Calculated properties

According to AM05+U+SOC, CsMnBr3 [P63/mmc] (-2% (0001) biaxial strain) (remark: not the ground state) has a magnetic moment of 1.00 μB/atom.
According to PBEsol+U, NiGaF5 [Immm] (on the lattice of ZnGaF5) has a magnetic moment of 0.29 μB/atom.
According to LMBJ, ZrMnO4 [P21/c] has a magnetic moment of 0.00 μB/atom.
At the mBEEF level, CoPt2Zn [P4mm] shows a magnetic moment of 0.52 μB/atom.
According to DFT-r2SCAN, Co3FePdNi3 [P4mm] has a magnetic moment of 1.37 μB/atom.
At the DFT-r2SCAN level, BaMnAs2O8 [C2/m] shows a magnetic moment of 0.25 μB/atom.
At the DFT-PBEsol level, Fe6Si [R-3m] (at a pressure of 2.5 GPa) shows a magnetic moment of 1.65 μB/atom.
At the rVV10 level, FeNbF6 [Fm-3m] (at a pressure of 3 GPa) shows a magnetic moment of 0.38 μB/atom.
At the SCAN level, MnGe2O5 [P-1] (lattice parameters set to HgGe2O5 values) shows a magnetic moment of 0.62 μB/atom.
At the SCAN level, CrIr [P4/mmm] shows a magnetic moment of 0.00 μB/atom.
According to DFT-HSE06, BaAuNiF6 [C2] (remark: doubtful: the cells may be in different spin or electronic states, so their differences needn't come from the stated change) has a magnetic moment of 0.11 μB/atom.
According to DFT-HSE06, MnSnSe4 [P2/m] (spin spiral with a rotation angle of 90°) has a magnetic moment of 0.00 μB/atom.
At the r²SCAN+SOC level, LaErCu2Si2 [P-3m1] shows a magnetic moment of 0.49 μB/atom.
According to DFT-r2SCAN, CuMnO2 [P-1] (uniaxially strained by -1% along [100]) has a magnetic moment of 0.00 μB/atom.
At the DFT (LDA) level, MnSb2O6 [P-31m] shows a magnetic moment of 0.56 μB/atom. Experimentally, MnSb2O6 (P-31m) has a saturation moment per atom of 0.5444 μB (powder, in a saturating field, 2.4 K, pulsed-field magnetisation up to 25 T).
At the DFT-PBEsol level, Nb3Mn5Co3Zn [P3m1] (uniaxially strained by +0.75% along [0001]) shows a magnetic moment of 0.09 μB/atom.
According to DFT-HSE06, U2RhIn8 [P4/mmm] (remark: not the ground state) has a magnetic moment of 0.53 μB/atom.
At the DFT-r2SCAN level, MnFe3PtNi3 [P-4m2] shows a magnetic moment of 0.05 μB/atom.
At the DFT-PBEsol level, Fe2Co3Ge [P-3m1] shows a magnetic moment of 1.61 μB/atom.
According to DFT-PBEsol, UPdSb2 [P4/nmm] has a magnetic moment of 0.00 μB/atom.
At the DFT-r2SCAN level, ZrFeCo4 [F-43m] shows a magnetic moment of 1.44 μB/atom.
At the vdW-DF-C09 level, RbIrSbO6 [P312] (sheared by +3.6% between the [11-20] and [0001] axes) shows a magnetic moment of 0.16 μB/atom.
At the DFT-PBEsol level, Eu3HgSTe3 [R3m] (+1% (11-20) biaxial strain) shows a magnetic moment of 2.61 μB/atom.
At the DFT-HSE06 level, Mn3Fe2Ni2 [Imm2] (at a pressure of 15 GPa) shows a magnetic moment of 2.55 μB/atom.